Simulation summary

Formula  Symmetry  Case  experimental value  Method  Remark  Result
AgBiPI  R3m  -  -  PBEsol  -  lattice constant a 4.074 Å; lattice constant c 21.48 Å; density 7.660 g/cm³; mean distance to the nearest neighbour 2.797 Å; shortest distance between two atoms 2.705 Å
YCI  -  Br replacing I (Br_I) in a sheet, 1 of 8 replaced  -  AM05  doubtful: it includes the strain energy of another functional's geometry  substitution energy -0.57 eV
MoSSe  -  sheet  -  r2SCAN  -  electron affinity 4.21 eV
NiFe  Cccm, orthorhombic  (001) surface plane, film thickness 6.2 Å  -  PBE  -  magnetic moment 1.73 μB/atom
B1 ScN  -  (110) surface plane, film thickness 12.7 Å  -  MACE-MPA-0 (machine-learned potential)  -  surface energy 2.54 J/m2
Janus SnSSe  -  isolated sheet, 2L  -  r2SCAN+D3(BJ)  -  electron effective mass 0.35 m_e
FeTa2O6  P42/mnm  (100) surface, 9.6 Å film  -  PBEsol  -  surface energy 1.11 J/m2
WMoCuAl5  P4/mmm, tetragonal  neutral antisite Al on the Cu sublattice (Al_Cu), simulation box of 32 atoms  -  PBE  doubtful  density of states within about 0.4 eV of the Fermi level 0.242 states/eV per atom
Mg2Cd3ZnO6  C2/m, monoclinic  -  -  r2SCAN+D3(BJ)  -  theoretical band gap 1.14 eV
W3NbSe2Te6  Pm, monoclinic  isolated sheet, 1-layer slab  -  PBE+D3(BJ)  -  cleavage energy 0.61 J/m2
Mo2Se3Te  P3m1, trigonal  neutral Mo vacancy (V_Mo) (next to 3 Se and 3 Te), 24-atom cell, chemical potentials of the pure elements  -  r2SCAN+rVV10  doubtful: it includes the strain energy of another functional's geometry  formation energy 3.97 eV
Al12SbP3As8  Cm, monoclinic  -  -  PET-MAD-S 1.6 (machine-learned potential)  -  bulk modulus 68 GPa
AuCuSn8  C222, orthorhombic  (010) surface plane, film thickness 5.8 Å  -  r2SCAN  doubtful: it includes the strain energy of another functional's geometry  surface energy 0.34 J/m2
Si2N2O  Cmc21  (010) surface, 11.1 Å film  -  PBEsol  -  ionization potential 6.61 eV
Sb4Se3Te3  C2/m  (010) surface, 6.2 Å film  -  MACE-MPA-0 (machine-learned potential)  -  surface energy 0.30 J/m2
K3BaSe2Cl  P4/mmm, tetragonal  neutral Cl vacancy (V_Cl), simulation box of 28 atoms  -  HSE06  -  theoretical widest gap near the Fermi level 1.027 eV; largest spin moment on one atom 0.007 μB
Ga3Sc2AlN6  P31m, trigonal  -  -  MACE-MPA-0 (machine-learned potential)  -  lowest optical phonon at the zone centre (negative if imaginary) 139.9 cm⁻¹
marcasite FeTe2  Pnnm, orthorhombic  (010) surface plane, film thickness 15.4 Å  -  PW91  doubtful  density of states within about 0.2 eV of the Fermi level 0.574 states/eV per atom
Ta2O5  Pmmn, orthorhombic  (010) surface plane, film thickness 6.5 Å  -  r2SCAN  -  surface energy 0.83 J/m2
TiAl3-type NbGa3  -  -  volume 15.65 Å³/atom (293 K, diffraction)  PBEsol  -  volume 15.5 Å³/atom
Li4AgCuBi2  R3m, rhombohedral  -  -  PET-OMat-S (machine-learned potential)  -  formation energy -0.31 eV/atom
GaAlAsSb  P3m1  (11-20) surface, 8.3 Å film  -  HSE06  -  electron affinity 3.76 eV
GaAlNAs  P3m1, trigonal  (11-20) surface plane, film thickness 9.0 Å  -  PBE  -  surface energy 0.04 J/m2
ScInGa2O6  R3, rhombohedral  -  -  PBEsol  -  formation energy -2.25 eV/atom